DFT results

r2SCAN+rVV10 gives C2N2SeS2 (Pnma, No. 62) a volume per atom of 18.9 Å3/atom. Experiment gives C2N2SeS2 (Pnma) a volume of 20.37 Å³/atom (diffraction). r2SCAN meta-GGA predicts that the (110) surface of MgBeTe2 (I-42d) has an E_surf of 0.38 J/m².